First-principles data

When unstrained NiTa2 (I4/mcm) is measured, the volume is 15.69 Å³/atom (diffraction).
Q: What does PBEsol give for NiTa₂ (Fm3̄m) (+1.6% uniaxial strain along [001])?
A: The average volume per atom is 17.1 Å³ per atom.

Q: What does PBE+D3(BJ) give for InB₅N₄P₂ (P3m1)?
A: The average volume per atom is 11.3 Å³ per atom.

Q: What does PET-MAD-S 1.6 (machine-learned potential) give for Li₃Ag (Fm3̄m)?
A: The average volume per atom is 16.5 Å³ per atom.

Q: What does PET-OMat-S (machine-learned potential) give for Ga3P2As (Cc) (-2% biaxial strain in the (001) plane)?
A: The average volume per atom is 21.1 Å³ per atom.

Q: What does PBEsol give for NbMoN₂ (Pmm2) (-2.4% biaxial strain in the (001) plane)?
A: The average volume per atom is 9.9 Å³ per atom.

Task: estimate the GFN1-xTB (tight binding) result for ordered Ge₀.₆₂₅Si₀.₃₇₅ (Cm) (+4.5% uniaxial strain along [100]).
Answer: average volume per atom 23.9 Å³ per atom

Q: What does MACE-MPA-0 (machine-learned potential) give for VWSi₄ (Cmmm)?
A: The average volume per atom is 13.2 Å³ per atom.

Task: estimate the PET-MAD-S 1.6 (machine-learned potential) result for ordered LiTa₀.₅Nb₀.₅S₃ (R3) (+2% biaxial strain in the (0001) plane).
Answer: average volume per atom 19.7 Å³ per atom

Q: What does SevenNet-l3i5 (machine-learned potential) give for Sr₂TiSnO₆ (I4/m) (+1% uniaxial strain along [001])?
A: The average volume per atom is 13.0 Å³ per atom.

Q: What does MACE-MPA-0 (machine-learned potential) give for ordered PbSnS₁.₅Se₀.₅ (Pm)?
A: The average volume per atom is 27.2 Å³ per atom.

Q: What does MACE-MPA-0 (machine-learned potential) give for FePtCo₆ (P4/mmm)?
A: The average volume per atom is 11.8 Å³ per atom.

Measurements on unstrained Mg2SiO4 (Fd-3m) find a volume of 9.36 Å³/atom (diffraction).
Q: What does LDA give for ringwoodite (dimagnesium silicate) (-2.4% uniaxial strain along [110])?
A: The average volume per atom is 9.1 Å³ per atom.

Experiment gives NaCrSe2 (R-3m) a volume of 20.50 Å³/atom (300 K, diffraction).
Q: What does PBEsol give for NaCrSe₂ (R3̄m)?
A: The average volume per atom is 20.2 Å³ per atom.

Task: estimate the PBEsol result for Nb₃WO₈ (Cmmm).
Answer: average volume per atom 11.5 Å³ per atom

In experiments on unstrained Ti2N (P42/mnm), the volume is 12.37 Å³/atom (diffraction).
Task: estimate the PBE result for ε-dititanium nitride (P4₂/mnm) (-3% uniaxial strain along [100]).
Answer: average volume per atom 12.3 Å³ per atom

Q: What does GFN1-xTB (tight binding) give for InGa3AlN5 (P1) (P1 order with 60% unlike pairs)?
A: The average volume per atom is 13.5 Å³ per atom.

Task: estimate the PBE result for TaNbWSi₆ (P2).
Answer: average volume per atom 14.3 Å³ per atom

As measured, BAs (F-43m) has a volume of 13.63 Å³/atom (diffraction).
Task: estimate the PET-OMat-S (machine-learned potential) result for zincblende boron monoarsenide.
Answer: average volume per atom 14.0 Å³ per atom

Task: estimate the LDA result for SrCaZrTiO6 (P-42c) (+1% uniaxial strain along [001]).
Answer: average volume per atom 12.1 Å³ per atom

Q: What does PBE+D3(BJ) give for SnReS₃Se (P3m1) (-0.75% biaxial strain in the (0001) plane)?
A: The average volume per atom is 20.1 Å³ per atom.

Task: estimate the PBE result for Ga₅AlN₆ (P31m).
Answer: average volume per atom 11.6 Å³ per atom

In the lab, YMg (Pm-3m) shows a volume of 27.65 Å³/atom (diffraction).
Task: estimate the PBEsol result for CsCl-type YMg.
Answer: average volume per atom 26.5 Å³ per atom

Q: What does PET-OMAD-S (machine-learned potential) give for tin monocarbide (P6₃mc)?
A: The average volume per atom is 15.9 Å³ per atom.

In the lab, CoFe (Pm-3m) shows a volume of 11.66 Å³/atom (diffraction).
Q: What does MEAM (force field) give for CoFe (R3̄m)?
A: The average volume per atom is 11.6 Å³ per atom.